Calculated properties

We ran HISS+SOC on a (110)-oriented surface of barium metatantalate (BaTa2O6) (space group C2/m) (14.3 Å slab) (remark: doubtful: it includes the strain energy of another functional's geometry) and found that its surface energy per unit area is 0.72 J/m2.
Measurements on TaS2 (P-3m1) find a work function of 5.2 eV. We ran rVV10 on an atomically thin sheet of 4Hb-tantalum disulfide (number of layers: 2) (remark: doubtful) and found that its electron work function is 6.04 eV.
We ran r2SCAN on a neutral vacancy on the Pt sublattice (site 1 of 2) in Nb5Pt4Cu (space group P4/mmm) (supercell size: 40 atoms) and found that its mean outward relaxation of the nearest neighbours around the defect is -0.018 Å and its maximum atomic displacement in the host lattice is 0.044 Å.
We ran r2SCAN on the (110) surface of Y3Pd2Al (space group P4/mmm) (7.3 Å film) and found that its density of states within about 0.2 eV of the Fermi energy is 0.574 states/eV per atom.
When a sheet of CoTeBr (space group C2/m) (2 layers) is calculated with rVV10, the cleavage energy is 0.42 J/m2.
When the (11-20) La2Ni2AsP surface (space group P-6m2) (6.1 Å slab) is calculated with HSE06 (remark: doubtful: this k-mesh is coarse for a metal), the electron affinity is 3.08 eV.
When Hf3Sc3Au8 (space group Amm2) is calculated with PBEsol, the density of states within about 0.4 eV of the Fermi energy is 0.705 states/eV per atom and the mixing energy relative to Sc3Au4 and Hf3Au4 in the I4/mmm structure is 14.74 meV/atom.
When neutral Ge on the Si site in Ge3Si2C3 (space group Fmm2) (64-atom supercell, referenced to the pure elements) is calculated with WC (remark: doubtful: it includes the strain energy of another functional's geometry), the formation energy is 0.97 eV.